Q: What does r²SCAN+rVV10 give for Sn2AgCo (space group P-3m1)?
A: The enthalpy of formation is 0.09 eV per atom.

Q: What does EV93 give for Al3Ga2As4P (space group R3m)?
A: The hole eff. mass (directional harmonic avg.) is 0.243 m_e.

Q: What does evGW@r²SCAN give for calcium nitride (space group P-3m1) (-2.4% biaxial strain in the (10-10) plane)?
A: The theoretical minimum direct band gap is 3.393 eV.
In the lab, unstrained Ca3N2 (α, anti-bixbyite, Ia-3) shows a band gap of 1.55 eV.

Q: What does DFT-r2SCAN give for InAg3Sb2 (space group I4/mmm) (remark: doubtful)?
A: The electronic density of states near the Fermi level (within about 0.2 eV) is 0.352 states/eV per atom.

Q: What does DFT-HSE06 give for Ni2CoCa2 (space group C2/m) (remark: not the ground state)?
A: The atomic volume is 19.0 Å3/atom.

Q: What does r²SCAN+D4 give for nitrogen dioxide (space group P-1) (at 8 GPa)?
A: The atomic volume is 9.8 Å3/atom.
Measurements on NO2 (P21/c) at ambient pressure find a volume of 13.54 Å³/atom (228 K, diffraction).

Task: estimate the DD-r²SCANH result for LiSrAs (space group P4/nmm) (on the lattice of LiSrP).
Answer: theoretical electronic band gap 1.41 eV

Q: What does MS-B86bl give for AgPt4MgSb (space group P4/mmm)?
A: The theoretical electronic band gap is 0.00 eV.

Q: What does SCAN0 give for Ga4InAgS4Se4 (space group P-42m)?
A: The theoretical electronic band gap is 2.15 eV.

Task: estimate the DFT-r2SCAN result for ZnMgO2 (space group P-4m2) (-1% uniaxial strain along [001]).
Answer: mean transverse strain ε_trans 0.426 %

Task: estimate the DFT-PBEsol result for LaScIn2N4 (space group C2/m).
Answer: K0 136 GPa

Task: estimate the PET-OMat-S (machine-learned potential) result for CoNi5 (space group Cmmm).
Answer: atomic volume 10.8 Å3/atom

Q: What does DFT-r2SCAN give for CoZr2 (space group I4/mcm)?
A: The lattice parameter a is 6.295 angstrom, the cell parameter along the c axis is 5.566 angstrom, the ρ is 7.268 g/cm³ and the ⟨dNN⟩ is 2.708 angstrom.
Experimentally, it has a = 6.366, c = 5.477 Å (tetragonal, X-ray diffraction).

Task: estimate the DFT-HSE06 result for CuAu2FrTe2 (space group C2/m).
Answer: theoretical electronic band gap 1.63 eV

Task: estimate the MACE-MPA-0 (machine-learned potential) result for CuScO2 (space group P-421m).
Answer: enthalpy of formation -2.23 eV per atom

Task: estimate the MACE-MPA-0 (machine-learned potential) result for gupeiite (triiron silicide) (-2.4% uniaxial strain along [110]).
Answer: wavenumber of the lowest-lying optical phonon at the Brillouin zone centre (negative if imaginary) 191.8 cm-1

Task: estimate the HISS+SOC result for MgSc2HfN4 (space group P2/m) (+3% uniaxial strain along [100]).
Answer: atomic volume 11.3 Å3/atom

Q: What does r²SCAN+D3(BJ) give for diphosphorus trisulfide (space group Pnma)?
A: The wavenumber of the lowest-lying optical phonon at the Brillouin zone centre (negative if imaginary) is -107.5 cm-1.

Q: What does r²SCAN+SOC give for Ga2Mo3HfC2 (space group P3m1)?
A: The enthalpy of formation is -0.34 eV per atom.

Q: What does r²SCAN+D3(BJ)-ATM give for HfBaSb2O8 (space group P-3m1) (remark: without LO-TO splitting)?
A: The highest phonon wavenumber at q = 0 (without LO–TO splitting) is 941 cm-1.

Task: estimate the r²SCAN+SOC result for Ru4Zr3HfSb4 (space group P-43m).
Answer: atomic volume 20.9 Å3/atom

Task: estimate the DFT-PBEsol result for PbCdSn2Se4 (space group P2/m) (+1.6% biaxial strain in the (001) plane).
Answer: energy difference ΔE with respect to the unstrained lattice 2.886 meV per atom and average of the two in-plane principal stresses (tension taken as positive) 1.102 GPa

Q: What does DFT (LDA) give for WC-type NbN (space group P-6m2) (+4.5% shear strain between [11-20] and [1-100])?
A: The theoretical electronic band gap is 0.00 eV.
When unstrained NbN (phase not stated) is measured, the band gap is 0 eV (a metal, no gap).

Task: estimate the rVV10 result for vanadia (space group P-1) (+2% uniaxial strain along [100], other dimensions held) (remark: without LO-TO splitting).
Answer: highest phonon wavenumber at q = 0 (without LO–TO splitting) 983 cm-1
Experiment gives unstrained V2O5 (layered V2O5 (PDF 41-1426), Pmmn) a highest zone-centre phonon of 996 cm⁻¹ (powder, operando Raman spectroscopy).

Q: What does DFT-PBEsol give for NaLiSe (space group R-3m)?
A: The CBM effective mass is 0.24 m_e.

Q: What does DFT-HSE06 give for CoHf3 (space group P4/mmm) (remark: without LO-TO splitting)?
A: The highest phonon wavenumber at q = 0 (without LO–TO splitting) is 164 cm-1.

Task: estimate the PBEsol+D3(BJ)-ATM result for BiNaRbKF6 (space group F-43m) (on the lattice of KRbNaInF6).
Answer: theoretical electronic band gap 4.93 eV

Q: What does DFT-PBEsol give for CdZn3Te4 (space group Pm) (on the lattice of MgZn3Te4)?
A: The wavenumber of the lowest-lying optical phonon at the Brillouin zone centre (negative if imaginary) is 30.04 cm-1.

Task: estimate the DFT-PBEsol result for InOsBa2O6 (space group Fm-3m) (remark: not the ground state).
Answer: enthalpy of formation -2.02 eV per atom

Task: estimate the BEEF-vdW result for W2TiSiC4 (space group P3m1) (+2% biaxial strain in the (0001) plane, other dimensions held).
Answer: electronic density of states near the Fermi level (within about 0.2 eV) 0.511 states/eV per atom, energy difference ΔE with respect to the unstrained lattice 12.88 meV per atom and average of the two in-plane principal stresses (tension taken as positive) 8.048 GPa

Task: estimate the DFT-r2SCAN result for half-Heusler PtTiGe (at 5 GPa).
Answer: atomic volume 17.1 Å3/atom

Task: estimate the DFT-PBEsol result for Be2AsN3 (space group Cmc21).
Answer: K0 198 GPa